With PBEsol, we obtain for tetragonal Cu2NaAsSe4 [P-42m] (with the lattice vectors of AgCu2AsSe4) an electronic density of states near the Fermi level (within about 0.2 eV) of 0.359 states/eV per atom.
Calculations on tetragonal zirconium dialuminide [I4_1/amd] with PET-OMat-S (machine-learned potential) yield a formation energy per atom of -0.52 eV per atom. In the lab, ZrAl2 (P63/mmc) shows a formation enthalpy of -162 kJ/mol (Knudsen effusion).
Calculations on monoclinic C4HN5 [P2_1/c] (uniaxial [100] strain of +1.5%) with rVV10 yield a hole effective mass (harmonic mean over directions) of 5.840 m_e.
With HSE06@PBE, we obtain for rhombohedral ordered ZnS0.5Se0.5 [R3m] (P = 3 GPa) a calculated E_gap of 2.69 eV.
Calculations on orthorhombic FeCe2Ge4 [Amm2] (uniaxial [100] strain of -1%) with MACE-MPA-0 (machine-learned potential) yield a strain energy per atom of 0.710 meV atom⁻¹ and a σ_uniaxial (tensile > 0) of -1.099 GPa.
With r2SCAN, we obtain for tetragonal Hf2Ca3Te7 [I4/mmm] a calculated E_gap of 0.00 eV.
Calculations on tetragonal NiCo2Mn [I-4m2] with r2SCAN (remark: doubtful) yield an atomic volume of 11.5 Å³/atom.
With PBEsol+DMFT, we obtain for tetragonal Pd3Co [P4/nmm] a long-time d-shell moment in the paramagnet (maximum over sites) of 1.512 Bohr magnetons, a highest instantaneous on-site magnetic moment of the d electrons of 1.897 Bohr magnetons and a quasiparticle mass enhancement factor m*/mb of 2.924.
With HSE06, we obtain for trigonal Ti3Si5C8 [P3m1] (with the lattice vectors of Zr3Si5C8) a calculated smallest valence-to-conduction band gap at the same k-point of 1.922 eV.
With r2SCAN, we obtain for hexagonal Sn8Ir [P-62m] a formation energy per atom of 0.05 eV per atom.
With HSE06, we obtain for monoclinic TiCaN2O8 [C2/m] a crystal density of 3.128 g/cm3, a mean NN distance of 1.483 Å, a unit cell dimension a of 7.575 Å, a length of lattice vector b of 4.839 Å, a lattice parameter c of 7.082 Å and an angle β between the conventional lattice vectors a and c of 93.78 degrees.
Calculations on monoclinic Cr2FeNaO8 [C2/m] with PBEsol yield a magnetic moment per atom of 0.42 μ_B/atom.
Calculations on trigonal ordered ZnS0.5Se0.25Te0.25 [P3m1] with PBEsol yield a Debye characteristic temperature from elastic data of 283.9 K.
Calculations on tetragonal AuMoZr2 [P4/mmm] with PBEsol yield a K0 of 154 GPa.
With SG4, we obtain for rhombohedral Ta2WSi2C5 [R3m] a calculated E_gap of 0.00 eV.
With PBEsol, we obtain for monoclinic PtNb5 [C2/m] a Debye characteristic temperature from elastic data of 323.8 K.